Crystal & Symmetry & Case & Functional & Remark & Result & measured \\
\hline
PbZnCdO$_{4}$ & #74 & - & r²SCAN & without LO-TO splitting & top zone-centre optical mode 554 cm⁻¹ & - \\
ScInAl2O6 & P-3m1 & - & r2SCAN+rVV10 & - & direction-averaged hole mass m$_{h}$ (harmonic mean) 1.588 m0 & - \\
Ga$_{4}$PtZn$_{3}$ & #123 & - & DFT-LDA & doubtful: it includes the strain energy of another functional's geometry & ΔE$_{f}$ -0.05 eV atom⁻¹ & - \\
In$_{2}$Cu$_{2}$B & #71 & - & r2SCAN+SOC & doubtful: it includes the strain energy of another functional's geometry & ΔE$_{f}$ 0.36 eV atom⁻¹ & - \\
Fe2B & C2/m & - & AM05 & doubtful: it includes the strain energy of another functional's geometry & ΔE$_{f}$ -0.32 eV atom⁻¹ & Fe2B (I4/mcm): formation enthalpy -17 kcal/mol (298 K) \\
Al$_{2}$Ga$_{2}$ScN$_{5}$ & #160 & (0001) biaxial strain, ε = -0.5% & HSE & - & out-of-plane strain ε$_{⊥}$ for the (0001) orientation 0.226 % & - \\
ZrLaN$_{2}$ & #166 & - & optB86b-vdW & - & average volume per atom 14.5 Å3/atom & - \\
Al$_{3}$InP$_{3}$As & #25 & - & r²SCAN & - & d$_{max}$ from In to its first coordination shell 2.533 Å & - \\
Pb$_{3}$PtSeTe$_{3}$ & #160 & - & GGA-PBEsol & - & average volume per atom 28.4 Å3/atom & - \\
zinc-blende CdSe & - & (110) biaxial strain, ε = +1% & PET-MAD-S 1.6 (machine-learned potential) & - & E(ε) − E(0) 1.245 meV per atom; average in-plane stress (tensile positive) 0.721 GPa & - \\
ZrGeO4 & Cmmm & - & AM05 & - & average volume per atom 11.1 Å3/atom & ZrGeO4 (I41/a): volume 10.41 Å³/atom (diffraction) \\
Mg2Zr2Ga & I4/mmm & - & r²SCAN & without LO-TO splitting & top zone-centre optical mode 238 cm⁻¹ & - \\
NiCoMn$_{2}$Y$_{2}$Ge$_{4}$ & #21 & - & GGA-PBEsol & - & magnetization M 0.50 μ_B/atom & - \\
HfTiZrPd & P4mm & - & SOGGA11 & - & average volume per atom 19.5 Å3/atom & - \\
Ag2WSe4 & I-42m & - & r2SCAN+rVV10 & - & conduction-band effective mass 1.23 m0 & - \\
MgAs$_{2}$O$_{6}$ & #162 & -1.6% uniaxial strain parallel to [11$\bar{2}$0] & GGA-PBEsol & - & calculated minimum vertical band gap 3.445 eV & - \\